Computed values

Al3Sc [Pm-3m], suspended 0.65 nm diameter [100]-oriented nanowire, 8 atoms per unit cell, composition Al6Sc2
functional: PBEsol on rescaled r²SCAN geometries
remark: this method missed its lab check on elements' work functions
WF: 3.73 eV

(0001) slab of AlN in the wurtzite structure between the SrO faces of shorted SrNbO3(001) electrodes, 8 cation planes thick, cubic perovskite SrNbO3 strained to fit the film, abrupt single-domain model, planes counted from the interface that the polarization points away from
functional: r²SCAN+rVV10
remark: not checked against measurements; the electrode is strained by up to 5.7%; an electrode reconstructed
PDOS of cation plane 1 at the Fermi level: 1.5e-05 per eV per cation
PDOS of cation plane 2 at the Fermi level: 3.2e-06 per eV per cation
PDOS of cation plane 3 at the Fermi level: 5.4e-06 per eV per cation
PDOS of cation plane 4 at the Fermi level: 2.9e-05 per eV per cation
PDOS of cation plane 5 at the Fermi level: 0.00032 per eV per cation
PDOS of cation plane 6 at the Fermi level: 0.0015 per eV per cation

amorphous InGaZnO4 (cooled at 270 K/ps), Zn atom (bonded to 4 O at 1.92 to 2.15 Å), defect-free, quenched sample 5
functional: DFT (r2SCAN)
remark: such values missed their lab check; a learned potential made the glass
⁶⁷Zn C_Q: 13.6 MHz
electric-field-gradient (EFG) asymmetry η: 0.70

amorphous SiO2 surface with 4.1 OH groups per nm², band of the antisymmetric Si-O stretch of O bonded to two Si (the lower in wavenumber of 2 such; one mode per cell) at the reacting site after the step O-H* + O-SiH3* → (O)2SiH2* + H2 (earlier: SiH3(NiPr2) binds at O-H and loses NiPr2 as HNiPr2), 1.5 nm² per periodic cell
functional: DFT (PBEsol)
remark: not checked against measurements; one small patch, and a learned potential made the glass; the product may have lower forms
infrared intensity per cell for polarization perpendicular to the surface: 38 km/mol

monoclinic HfO2, interstitial H atom paired with a Sc substitutional on Hf, charge 0, C1 symmetry, local vibrational mode: the 3rd highest of 3, a bend or wag of H across its bond to O
functional: RPBE at r²SCAN's lattice
remark: may lie within the host's longitudinal optical band
harmonic wavenumber ν̃: 846 cm⁻¹

gas-phase dissociative ionization e⁻ + GeCl3(NEtMe) → GeCl2(NEtMe)⁺ + Cl + 2 e⁻
functional: r²SCAN-D4//ωB97X-D3(BJ)
remark: not checked against measurements
thermochemical threshold E_th(0 K): 11.03 eV

wurtzite-type CoO(0001) surface with a bridging OH coverage of 5.7 nm⁻² (model of the native oxide of Co), reaction O-H* + MoOF4 → O-MoF4(OH)*, in-plane cell area 1.40 nm²
functional: optB88-vdW//r²SCAN+rVV10
remark: not checked against measurements; its electronic state is in doubt; other bonds change too; this method nearly closes the oxide's gap
reaction energy from the separated reactants to the adsorbed products, with the surface annealed: -1.80 eV

amorphous HfO2 on monolayer MoS2, O atom (bonded to 1 H at 0.97 Å and 2 Hf at 2.10 to 2.17 Å; bonded to the added H; 1.1 Å into the amorphous HfO2 from the interface) at interstitial H (charge +1; 0.2 Å into the amorphous HfO2 from the interface) in a stack
functional: HSE06 ΔSCF on HSE06+D3(BJ) geometries
remark: atoms' shifts narrowly missed their lab check; one small model of the interface
oxygen 1s binding energy minus its average over the interior of the amorphous HfO2 lacking the defect: 1.63 eV

an isolated pair of neutral He and As atoms, lowest electronic state found, spin-unrestricted
functional: scalar-relativistic r²SCAN
expectation value of S² at a separation of 0.07 Å: 0.76
expectation value of S² at a separation of 0.1 Å: 0.76
expectation value of S² at a separation of 0.125 Å: 0.76
expectation value of S² at a separation of 0.15 Å: 0.76
expectation value of S² at a separation of 0.2 Å: 0.76
expectation value of S² at a separation of 0.25 Å: 0.76

cubic Laves phase Al2Lu
functional: DFT (r2SCAN)
unit-cell parameter a: 7.704 Å
experiment: a = 7.743 Å (X-ray diffraction)

Hf(NH2)I* → Hf(NH)I* + H* on Hf/N-terminated HfN(100)
functional: optB88-vdW//rev-vdW-DF2
remark: the same calculation in rev-vdW-DF2 missed its lab check; the program warned about an electronic state; the barrier may be too low, as DFT didn't follow the whole path
forward activation barrier from the adsorbed reactant: 0.81 eV

aqueous-phase complex formation equilibrium [In(H2O)6]³⁺ + C2H2N3⁻ ⇄ [In(C2H3N3)(OH)(H2O)4]²⁺ + H2O, ligand, in any protonation state: 1,2,3-triazole
functional: ωB97M-V/C-PCM//B3LYP-D4 with no outer waters
remark: the same calculation in ωB97M-V/SMD missed its lab check
log10 of the stability constant at 25 °C: 24.2

the aqueous oxidation of the Ga-P bond of Ga(OH)2(H2O)-PH2 (a cluster model of GaP) by H2O2 with H3O⁺, 3 further explicit waters, etchant at 1 mol/L, its parts already together, multistep oxidation
functional: ωB97M-V/C-PCM//B3LYP-D4
remark: this method missed its lab check; includes the metal's uptake of water; the metal may hold too few waters
ΔG(separated reactants → reactant complex) at 25 °C: -43.8 kJ/mol
Gibbs energy of the first intermediate relative to the separated reactants (with the bond whole and no new group other than water on the metal after the oxidant has split, 25 °C): -370.8 kJ/mol
TS2 free energy referenced to the free reactants (H-transfer step, T = 25 °C): -362.2 kJ/mol
Gibbs energy of the second intermediate relative to the separated reactants (with the bond whole and no new group other than water on the metal after the oxidant has split, 25 °C): -368.3 kJ/mol
Gibbs free energy of TS3 (Ga-O bond formation) relative to the separated reactants at 25 °C: -356.3 kJ/mol
Gibbs energy of the third intermediate relative to the separated reactants (with the bond whole and a new group other than water on the metal after the oxidant has split, 25 °C): -377.0 kJ/mol

bond-breaking step CH3C(C)CHC(C)CH3* → CH3C(C)CHC(C)CH2* + H* on oxygen-precovered ruthenium (0001), 3.9 O nm⁻², slab cell with a surface area of 1.02 nm²
functional: harmonic transition-state theory on optB88-vdW//rev-vdW-DF2
remark: the same calculation in rev-vdW-DF2 missed its lab check on clean surfaces' barriers; the layer rearranges into a higher form than its reference, and a lower one may exist
log₁₀ of the forward rate constant k_f (s⁻¹) at 200 °C: 1.7
log₁₀ of the forward rate constant k_f (s⁻¹) at 300 °C: 3.6
log₁₀ of the forward rate constant k_f (s⁻¹) at 400 °C: 5.0
log10(k_rev/s⁻¹) at 300 °C, per site at unit coverages: 8.6

aqueous Si(OH)3-OSiH3 + H2SO4 reaction (Si–O cleavage, SiO2 cluster model), 1 M pre-complexed etchant, +3 explicit H2O, associative route
functional: ωB97M-V/SMD//B3LYP-D4
remark: this method missed its lab check; the change with temperature is unreliable
activation free energy at 80 °C (largest rise from the reactants or any earlier minimum): 76.9 kJ/mol
log₁₀(k_TST/s⁻¹) per bond (80 °C, [preassociated etchant] = 1 M): 1.5
activation free energy at 160 °C (largest rise from the reactants or any earlier minimum): 93.0 kJ/mol
log₁₀(k_TST/s⁻¹) per bond (160 °C, [preassociated etchant] = 1 M): 1.7

a-InZnO (In:Zn = 1:3), Zn atom (bonded to 4 O and 1 H; to 4 O without the defect; 1.83 Å from the defect) at interstitial H (charge -1; as H on metal; nearest metals Zn at 1.7 Å, Zn at 1.8 Å, Zn at 2.5 Å, Zn at 2.6 Å and Zn at 3.0 Å)
functional: DFT (r2SCAN)
remark: such values missed their lab check; a learned potential made the glass; usually not the lowest form at this charge; includes a lasting rearrangement of the glass
⁶⁷Zn C_Q: -4.5 MHz
electric-field-gradient (EFG) asymmetry η: 0.52

surface reaction SiI2N(C(CH3)(NCH3))(CH3)(ads) → Me-amd(ads) + SiI2(ads) on RhSi(011) (MnP structure, Si termination, b < a < c), Me-amd: N,N'-dimethylacetamidinate
functional: optB88-vdW//rev-vdW-DF2
remark: the same calculation in rev-vdW-DF2 missed its lab check
forward activation barrier from the adsorbed reactant: 0.55 eV

fluorinated anatase TiO2(101), with 5.2 terminal F and 5.2 bridging F per nm², surface O atom (bonded to 3 Ti; 2.0 Å below the surface's top heavy atom; one of 6 alike)
functional: r²SCAN ΔSCF on r²SCAN+rVV10 geometries
remark: its lab check passed, but had no case like this
E_B(O 1s) (E_vac = 0, calibrated to one experimental line): 537.49 eV
O 1s binding energy shift relative to the substrate peak: 0.15 eV
ΔBE_initial(O 1s) vs. substrate peak: -0.10 eV
relaxation contribution to the O 1s chemical shift with respect to the substrate peak: 0.25 eV

dissociative attachment process e + CF3OH → F + CF2OH⁻ in the gas phase, parent molecule: trifluoromethanol
functional: r²SCAN-D4//ωB97X-D3(BJ)
remark: not checked against measurements
thermochemical threshold E_th(0 K): 4.19 eV

gas-phase dissociative ionization e⁻ + GaMe2(SiH3) → GaMe2 + SiH3⁺ + 2 e⁻
functional: r²SCAN-D4//ωB97X-D3(BJ)
remark: not checked against measurements
thermochemical threshold E_th(0 K): 11.12 eV

gaseous SiH(OSiH3), name: hydrido(siloxo)silicon
functional: PBE0-D3(BJ)//ωB97X-D3(BJ)
remark: not checked against measurements
vertical IP: 8.85 eV
adiabatic IP: 8.24 eV
vertical EA: 0.57 eV
adiabatic electron affinity (AEA): 0.84 eV
vertical detachment energy of the anion: 1.06 eV

clean (111) surface of copper, C atom (bonded to H and 2 C, and to Cu of the surface; one of 2 alike) of intact adsorbed benzaldehyde, adsorbed at an areal density of 1.14/nm²
functional: PBEsol ΔSCF on r²SCAN+rVV10 geometries
remark: not checked against measurements
core-level C 1s binding-energy shift (relative to C bonded to H and 2 C in gaseous benzaldehyde, 1.38 and 1.39 Å from its heavy neighbours, after adding the adsorbate-free surface's work function): -1.38 eV

a-InZnO (In:Zn = 5:1), O atom (bonded to 4 In; 2.54 Å from the defect) at interstitial H (charge -1; as H on metal; nearest metals In at 2.0 Å, In at 2.0 Å, In at 2.7 Å, In at 3.1 Å and In at 3.2 Å)
functional: LAK on r²SCAN geometries
remark: such values missed their lab check; a learned potential made the glass; usually not the lowest form at this charge; includes a lasting rearrangement of the glass; the sign means little, as η is near 1
¹⁷O QCC (C_Q): 2.20 MHz

gas-phase dissociative electron attachment e⁻ + BMe2Cl → BMeCl⁻ + CH3
functional: B2GP-PLYP-D3(BJ)//ωB97X-D3(BJ)
remark: not checked against measurements
thermochemical threshold E_th(0 K): 3.88 eV